According to SevenNet-0 (machine-learned potential), tetragonal Ti2NbZn3 (space group P4/mmm, tetragonal) has an elastic constant C11 of 150.9 GPa, an elastic constant C12 of 151.0 GPa, an elastic constant C13 of 132.4 GPa, an elastic constant C33 of 191.2 GPa and an elastic constant C44 of 56.52 GPa.
According to AM05, tetragonal LiZnNO4 (space group I-4, tetragonal) (remark: without LO-TO splitting) has a highest-frequency Γ mode without LO–TO splitting of 921 cm^-1.
At the PBEsol level, tetragonal Li2ZnBr4 (space group I-4, tetragonal) shows an E_f of -1.37 eV atom⁻¹.
At the HSEsol level, CrFe4Pd (space group F-43m) shows an average volume per atom of 13.5 Å³ per atom.
According to r2SCAN, Ba2SrIn2P4 (space group C2/m) has a hole conductivity effective mass (directional harmonic mean) of 0.736 m0 and a max. Γ phonon freq. (computed cell) of 314.0 cm^-1.
At the r2SCAN+SOC level, rhombohedral NaGaIn2Br6 (space group R-3, rhombohedral) (using the NaGaIn2Cl6 cell parameters) shows a computed minimum vertical band gap of 2.409 eV.
At the r2SCAN level, Ag4Au2TaNbS8 (space group P-4m2) shows an average volume per atom of 27.3 Å³ per atom.
At the r2SCAN level, tetragonal SnGeO4 (space group I-4m2, tetragonal) shows a unit-cell parameter a of 3.860 Å, a lattice constant c of 9.657 Å, a ρ of 5.895 g cm⁻³ and a mean nearest-neighbour (NN) spacing of 1.917 Å.
According to r2SCAN, cubic MgAuGa (space group F-43m, cubic) has an average volume per atom of 19.8 Å³ per atom. In the lab, MgAuGa (P-62m) shows a volume of 17.62 Å³/atom (296 K, diffraction).
At the PET-MAD-S 1.6 (machine-learned potential) level, TiRu2P2 (space group I4/mmm) shows an E_f of -0.77 eV atom⁻¹.
According to GFN1-xTB (tight binding), 2H-SiGe ((0001)-plane biaxial strain: -1.2%) has a computed minimum vertical band gap of 1.340 eV.
According to HSE06, monoclinic Nb3Ge5As (space group C2, monoclinic) has an average volume per atom of 16.0 Å³ per atom.
According to r2SCAN, monoclinic In2GaP2Sb (space group Cm, monoclinic) has an average volume per atom of 26.5 Å³ per atom.
At the vdW-DF level, B3 MgTe (+2.4% axial strain along [110] at fixed cross-section) shows an elastic strain energy of 3.575 meV atom⁻¹ and an applied uniaxial stress (σ > 0 for tension) of 1.320 GPa.
At the PET-OMat-S (machine-learned potential) level, rhombohedral ZnAl4Sb4S (space group R3m, rhombohedral) shows a lowest zone-center optical phonon frequency (negative if imaginary) of 36.44 cm^-1.
According to PBEsol, trigonal NaInSe2 (space group P-3m1, trigonal) has an average volume per atom of 23.9 Å³ per atom. Experimentally, NaInSe2 (R-3m) has a volume of 23.79 Å³/atom (diffraction).
According to PET-OMAD-S (machine-learned potential), B1 HfC ((111)-plane biaxial strain: +2%) has a lowest zone-center optical phonon frequency (negative if imaginary) of 363.4 cm^-1.
According to HSE06, MnPtCu2 (space group I4/mmm) (+3% uniaxial strain along [110]) has a computed bandgap energy of 0.00 eV.
At the WC level, orthorhombic Ta3Ru4Cu (space group Pmmm, orthorhombic) shows a DOS within ~0.2 eV of E_F of 0.337 states/eV per atom.
At the EAM (force field) level, C15b ZrCu5 shows an average volume per atom of 12.9 Å³ per atom.
According to PBEsol, monoclinic Pb2Cd2SeTe3 (space group Pm, monoclinic) has an elastic-constant Debye temperature T_D of 139.5 K.
At the rev-vdW-DF2 level, orthorhombic Ge2SSe3 (space group Pmn2_1, orthorhombic) shows a computed bandgap energy of 0.00 eV.
At the HSEsol level, A15 V3Au (space group Pm-3n, cubic) shows a computed bandgap energy of 0.00 eV. Experimentally, it has a band gap of 0 eV (A15, a metal, no gap).
At the HSE06 level, NiGa (space group Cmcm) shows a DOS within ~0.2 eV of E_F of 0.242 states/eV per atom and a Fermi velocity averaged over the Fermi surface of 9.855 10⁵ m/s.
According to PBEsol, tetragonal Ta2Ru6Al3Zn (space group I4mm, tetragonal) has an E_f of -0.52 eV atom⁻¹.
According to r2SCAN, orthorhombic PbCd3SeTe3 (space group Pmm2, orthorhombic) has an average volume per atom of 36.4 Å³ per atom.
At the r2SCAN level, Be2PN3 (space group Cmc21) shows a unit-cell parameter a of 8.428 Å, a unit cell dimension b of 4.873 Å, a lattice constant c of 4.564 Å, a ρ of 3.225 g cm⁻³, a mean nearest-neighbour (NN) spacing of 1.660 Å and a distance from nitrogen to the closest atom in its first coordination shell of 1.607 Å. Experimentally, it has a = 8.461, b = 4.878, c = 4.569 Å (powder X-ray diffraction, on the paper's own axes).
At the rVV10 level, trigonal Sn2TeMoS8 (space group P3m1, trigonal) shows an E_f of -0.22 eV atom⁻¹.
According to AM05, rhombohedral TeSeO6 (space group R-3, rhombohedral) (remark: doubtful) has an average high-frequency dielectric constant of 6.009 and a static refractive index n(0) averaged over directions of 2.451.
At the DSH+SOC level, tetragonal SnSe (space group I4/m, tetragonal) shows a computed bandgap energy of 1.29 eV. When SnSe (Pnma) is measured, the band gap is 0.85 eV (300 K, infrared absorption edge).
According to LDA, tetragonal Rb2CdCl2Br2 (space group I4/mmm, tetragonal) has a lowest zone-center optical phonon frequency (negative if imaginary) of 43.66 cm^-1, an average high-frequency dielectric constant of 3.258, a static refractive index n(0) averaged over directions of 1.805 and a n_e − n_o of 0.008.
According to PBEsol, monoclinic CaRuCdH6 (space group Cm, monoclinic) has an elastic-constant Debye temperature T_D of 451.2 K.